Computed values

Calculations on Rb$_{2}$LiInBr$_{6}$ (Fm-3m) with r2SCAN+rVV10 yield a formation energy of -1.57 eV per atom.
With r2SCAN+D4, we obtain for LiCuSbO4 (C2/c) a net magnetic moment of 0.00 μB per atom.
Calculations on Ce$_{2}$ZnAs$_{4}$ (P-4m2) with PBE yield a volume of 22.6 Å³ per atom.
With HSE06, we obtain for TlTaS$_{3}$ (P6$_{3}$mc) a calculated least direct gap of 0.65 eV, a density of 6.18 g/cm³ and an energy above competing phases of 65 meV/atom. As measured, TlTaS3 (chain structure of edge-sharing double octahedra, Pnma) has a band gap of 0.78 eV (powder, optical measurement).
Calculations on Fe2As (Amm2) with r2SCAN yield a density of 7.68 g/cm³, an energy above competing phases of 126 meV/atom, a cohesive energy of 4.02 eV/atom and a states at Fermi level of 0.48 per eV per atom.
With r2SCAN, we obtain for HfNi$_{4}$P$_{2}$ (P4$_{2}$/mnm) a calculated band gap of 0.00 eV.
With HSE06, we obtain for inverse spinel cupric ferrite (Imma) a calculated least direct gap of 2.34 eV and a density of 5.41 g/cm³. As measured, CuFe2O4 (tetragonal spinel, I41/amd) has a density of 5.35 g/cm³ (X-ray density).
With r2SCAN+rVV10, we obtain for K$_{4}$Li$_{3}$As$_{7}$Te$_{7}$O$_{42}$ (P3) an energy above competing phases of 30 meV/atom.